rev-vdW-DF2+SOC run on Mn3Te4 (R-3m) finished: maximum local spin moment = 3.957 μB, maximum on-site orbital magnetic moment (absolute value) = 0.055 μB
HSE06 run on hexagonal Gd2O3 (P-3m1), +2.25% shear strain between [1-100] and [0001] finished: maximum local spin moment = 6.921 μB, strain energy Es = 1.774 meV/atom, shear stress = 1.781 GPa
HSE06 run on BaCu3O4 (Cmmm), +4.5% [001] uniaxial strain, lateral dimensions fixed (remark: doubtful) finished: maximum local spin moment = 0.646 μB
rev-vdW-DF2 run on Fe2Bi2O7 (C2/m) finished: maximum local spin moment = 2.350 μB
HISS run on Fr2MnI6 (Fm-3m) finished: maximum local spin moment = 4.176 μB
revTPSS run on Cs2NaFeCl6 double perovskite (Fm-3m) finished: maximum local spin moment = 3.919 μB; vs observed: ordered moment = 3.4 μB (for Fe, 1.5 K, neutron powder diffraction)
PBEsol run on Mn2Fe2PdPt (P2/m) (remark: not the ground state; doubtful: two programs disagree under PBEsol) finished: maximum local spin moment = 3.154 μB
LDA run on MnAl2Te4 (I-42m), +2.25% shear strain between [001] and [110] finished: maximum local spin moment = 4.038 μB